Simulation summary

Task: estimate the DFT-r2SCAN result for BaCuF5 (No. 74).
Answer: volume per atom 15 Å³ per atom

Task: estimate the r2SCAN+U result for Cs2KCu2F7 (No. 139).
Answer: volume per atom 16 Å³ per atom

Task: estimate the r2SCAN+rVV10 result for K2SmP2S7 (C2).
Answer: volume per atom 26 Å³ per atom

Task: estimate the r2SCAN+rVV10 result for Cr2SeSCl2 (No. 25).
Answer: volume per atom 21 Å³ per atom

Q: What does DFT-r2SCAN give for Mg2Rh5AlB2 (P4/mbm)?
A: The volume per atom is 13 Å³ per atom.

Task: estimate the r2SCAN+rVV10 result for CsCuTcBr6 (No. 149).
Answer: volume per atom 35 Å³ per atom

Q: What does r2SCAN+rVV10 give for RbPb2LaBr8 (No. 10)?
A: The volume per atom is 38 Å³ per atom.

Task: estimate the DFT-r2SCAN result for Rb2PbF4 (Pbam).
Answer: volume per atom 21 Å³ per atom

Q: What does DFT-r2SCAN give for RhSb2 (Pnnm)?
A: The volume per atom is 22 Å³ per atom.
In experiments on RhSb2 (P21/c), the volume is 21.58 Å³/atom (diffraction).

Q: What does r2SCAN+rVV10 give for CaBi2 (No. 63)?
A: The volume per atom is 31 Å³ per atom.
Experimentally, it has a volume of 30.82 Å³/atom (diffraction).

Task: estimate the DFT-r2SCAN result for Ag3Au7Al2 (No. 2).
Answer: volume per atom 18 Å³ per atom

Q: What does DFT-r2SCAN give for SrLa3Co8P8 (No. 123)?
A: The volume per atom is 16 Å³ per atom.

Q: What does DFT-r2SCAN give for VW5Mo2 (I4/mmm)?
A: The volume per atom is 15 Å³ per atom.

Task: estimate the DFT-r2SCAN result for Hf6PdSb2 (No. 189).
Answer: volume per atom 21 Å³ per atom

Task: estimate the r2SCAN+U result for Li2PbNpCl8 (P-1).
Answer: volume per atom 29 Å³ per atom

Task: estimate the DFT-r2SCAN result for BaPdCuGa2 (No. 129).
Answer: volume per atom 21 Å³ per atom

Q: What does r2SCAN+rVV10 give for Ba2AuInTe5 (No. 36)?
A: The volume per atom is 35 Å³ per atom.

Task: estimate the r2SCAN+rVV10 result for SrYCuTeS2 (No. 63).
Answer: volume per atom 25 Å³ per atom

Q: What does r2SCAN+U give for CeCr(PO4)2 (No. 147)?
A: The volume per atom is 12 Å³ per atom.

Q: What does DFT-r2SCAN give for YPdGa (No. 187)?
A: The volume per atom is 20 Å³ per atom.

Task: estimate the r2SCAN+rVV10 result for AgBCl4 (P-42c).
Answer: volume per atom 26 Å³ per atom

Task: estimate the r2SCAN+U+rVV10 result for Cs2CoAuI6 (No. 69).
Answer: volume per atom 39 Å³ per atom

Task: estimate the DFT-r2SCAN result for Rh12IrPt3 (P4/mmm).
Answer: volume per atom 14 Å³ per atom

Q: What does r2SCAN+rVV10 give for PbAm3I8 (P3m1)?
A: The volume per atom is 42 Å³ per atom.

Q: What does DFT-r2SCAN give for TiAgIn2 (No. 123)?
A: The volume per atom is 19 Å³ per atom.

Task: estimate the DFT-r2SCAN result for La2CoPdN (P4/mmm).
Answer: volume per atom 20 Å³ per atom

Task: estimate the DFT-r2SCAN result for YTa3C4 (No. 65).
Answer: volume per atom 12 Å³ per atom

Q: What does DFT-r2SCAN give for Ba2SrRe2O9 (No. 166)?
A: The volume per atom is 14 Å³ per atom.

Q: What does DFT-r2SCAN give for Fr3AlGe2O7 (No. 15)?
A: The volume per atom is 21 Å³ per atom.

Q: What does DFT-r2SCAN give for NaEuIrH6 (No. 216)?
A: The volume per atom is 11 Å³ per atom.

Task: estimate the DFT-r2SCAN result for Cs3KAg2F9 (No. 164).
Answer: volume per atom 19 Å³ per atom

Q: What does DFT-r2SCAN give for SrRhGa3 (No. 194)?
A: The volume per atom is 20 Å³ per atom.